DFT results

When Be2Si2AsP3 (space group Pm) is calculated with SOGGA11, the S-wave velocity of the polycrystalline material is 4.383 km s⁻¹ and the elastic Debye temperature θ_D is 563.1 K.

We ran SCAN+rVV10 on neutral O in an interstitial position (O_i) in Li2WF6 (space group P-31m) (supercell size: 27 atoms, reference: pure elements) (remark: doubtful: it includes the strain energy of another functional's geometry) and found that its defect formation enthalpy ΔH_f is -3.95 eV.

When a Si atom occupying an Al lattice site (SiAl) (8-fold site) in HfNi4Al3 (space group R-3m) (on 1 of 12 sublattice sites) is calculated with SOGGA, the D(E) averaged from about 0.4 eV below to about 0.4 eV above E_F is 0.550 states/eV per atom.

When the neutral Br self-interstitial (Br_i) in ReCl2Br2 (space group Immm) (supercell size: 30 atoms, reference: pure elements) is calculated with r²SCAN+rVV10 (remark: doubtful: it includes the strain energy of another functional's geometry), the defect formation enthalpy ΔH_f is 2.07 eV.

We ran DFT (LDA) on neutral Cd on the Zn site (CdZn) in CdZnIn4O8 (space group R3m) (supercell size: 56 atoms, reference: pure elements) (remark: doubtful: it includes the strain energy of another functional's geometry) and found that its defect formation enthalpy ΔH_f is 0.60 eV.

When CsRhSe2 (space group R-3m) is calculated with MACE-MPA-0 (machine-learned potential), the cell volume per atom is 26.1 Å³ per atom.

We ran DFT (r2SCAN) on MnCoPtNi6 (space group Cm) (remark: doubtful: it includes the strain energy of another functional's geometry) and found that its E_form is -0.10 eV/atom.

We ran r²SCAN+rVV10 on an Ir atom occupying a Pt lattice site (IrPt) in RhPtSi (space group F-43m) (on 1 of 8 sublattice sites) and found that its D(E) averaged from about 0.4 eV below to about 0.4 eV above E_F is 0.346 states/eV per atom.

When neutral vanadium on the Ru site in TaVMoRu (space group P4mm) (32-atom simulation cell) is calculated with DFT (r2SCAN), the mean radial displacement of the defect's first coordination shell (positive outward) is -0.005 Å and the maximum displacement of a host atom from its unrelaxed position is 0.025 Å.

We ran optPBE-vdW on a slab cut parallel to the (110) plane of MnAl4 (approximately 9 Å thick, {210} in cubic notation, with indium replacing the outermost aluminum) and found that its magnetization M is 0.27 μB per atom.

We ran DFT (r2SCAN) on TiGaO3 (space group R3c) and found that its computed band gap E_g is 0.00 eV.

We ran DFT (r2SCAN) on Cs3KAg2As2 (space group Pm) and found that its computed band gap E_g is 1.27 eV.

When a neutral vacancy on the Nb sublattice (VNb) (site 5 of 5) in TaNb14Sb (space group P4/mmm) (32-atom simulation cell) is calculated with OFR2, the D(E) averaged from about 0.4 eV below to about 0.4 eV above E_F is 1.148 states/eV per atom.

When a neutral vacancy on the Al sublattice (VAl) (site 3 of 3) in InGa3Al3Sb7 (space group P1) (supercell size: 28 atoms, reference: pure elements) is calculated with MACE-MPA-0+D3(BJ) (machine-learned potential), the defect formation enthalpy ΔH_f is 1.40 eV.

We ran DFT (LDA) on the (100) surface of Au4Ag7Sb (space group C2/m) (13.0 Å film) (remark: doubtful: it includes the strain energy of another functional's geometry) and found that its surface formation energy is 1.50 J/m².

When PdIn2 (space group Fddd) is calculated with DFT (r2SCAN), the a is 5.476 Å, the length of lattice vector b is 9.943 Å, the cell parameter along the c axis is 18.06 Å, the theoretical density is 9.082 g/cc, the avg. NN distance r_NN is 2.779 Å and the shortest interatomic contact is 2.741 Å.

When an Ag2AsS3(010) slab (space group Imm2) (film 22.8 angstroms in thickness) is calculated with r²SCAN+D3(BJ)-ATM (remark: doubtful: it includes the strain energy of another functional's geometry), the surface formation energy is 0.38 J/m².

We ran HISS+SOC on a half-Heusler LiZnAs(110) slab (space group F-43m) (film 12.5 angstroms in thickness) and found that its computed smallest direct gap is 1.883 eV. When bulk LiZnAs (F-43m) is measured, the band gap is 1.51 eV (300 K, optical absorption edge).

When a Ti4TaAl5(110) slab (space group P4/mmm) (film 4.0 angstroms in thickness) is calculated with r²SCAN+SOC, the D(E) averaged from about 0.2 eV below to about 0.2 eV above E_F is 1.595 states/eV per atom.

When Sc2AsPO8 (space group Amm2) is calculated with revTPSS, the effective mass of electrons is 1.02 m₀.

When a slab cut parallel to the (11-20) plane of Ta2Nb2C3 (~8 Å thick, indexed on the ordered crystal's axes, outermost Ta replaced by V) is calculated with hybrid DFT (HSE06), the D(E) averaged from about 0.2 eV below to about 0.2 eV above E_F is 0.329 states/eV per atom, the spin polarisation near the Fermi level is 10.62 % and the maximum atom-resolved spin moment is 1.271 Bohr magnetons.

We ran DFT (LDA) on a neutral Ca-on-Al antisite (12-fold site) in CaMn4Al8 (space group Immm) (26-atom cell, from the pure elements) (remark: doubtful: it includes the strain energy of another functional's geometry) and found that its defect formation enthalpy ΔH_f is 2.87 eV.

We ran DFT-PBEsol on a Ba atom occupying a Ca lattice site (BaCa) in CaLaPd5P2 (space group P4/mmm) (on 1 of 4 sublattice sites) and found that its energy of substitution is 1.33 eV.

We ran hybrid DFT (HSE06) on an YSc2Hf3N6(010) slab (space group C2/m) (film 4.8 angstroms in thickness) and found that its D(E) averaged from about 0.2 eV below to about 0.2 eV above E_F is 0.386 states/eV per atom.

When the (110) surface of La3Pd2Au3 (space group Cmcm) (7.7 Å film) is calculated with hybrid DFT (HSE06), the computed band gap E_g is 0.00 eV.

We ran DFT (r2SCAN) on a neutral Si vacancy (site 2 of 2) in NpSi3 (space group P4/mmm) (32-atom cell) (remark: doubtful) and found that its total magnetic moment per cell is 0.741 Bohr magnetons.

We ran DFT-PBEsol on a Li atom occupying an In lattice site (LiIn) in delafossite CuInO2 (on 1 of 7 sublattice sites) and found that its energy of substitution is 1.09 eV.

We ran hybrid DFT (HSE06) on a neutral vacancy on the Te sublattice (VTe) (site 2 of 5) in ordered Mg0.8Cd0.2Te (space group R3m) (supercell size: 30 atoms, reference: pure elements) and found that its defect formation enthalpy ΔH_f is 4.03 eV.

When a LaTlSeTe(11-20) slab (space group R3m) (film 4.5 angstroms in thickness) is calculated with DFT-PBEsol, the electron affinity χ is 2.74 eV.

When SrBi2O6 (space group P-31m) is calculated with hybrid DFT (HSE06), the computed energy gap between occupied and unoccupied states is 2.725 eV.

We ran MEAM (force field) on MnFe3Co (space group Imm2) (remark: without LO-TO splitting) and found that its highest-frequency Γ mode without LO–TO splitting is 252 cm^-1.

We ran DFT-PBEsol on a Cs atom occupying a Rb lattice site (CsRb) (site 1 of 2) in Rb2Mo3As3 (space group P-6m2) (on 1 of 8 sublattice sites) and found that its D(E) averaged from about 0.4 eV below to about 0.4 eV above E_F is 0.547 states/eV per atom.